How well do first-principles methods describe Sr2NiO3Cl (P4/nmm)?

Lattice constant c. Calculations give 14.64 Å with r2SCAN. In the lab it is 14.364 Å (4 K, neutron powder diffraction) and 14.432 Å (powder, synchrotron X-ray diffraction).

Lattice constant a. Calculations give 3.823 Å with r2SCAN. Measurements give 3.839 Å (4 K, neutron powder diffraction) and 3.856 Å (powder, synchrotron X-ray diffraction).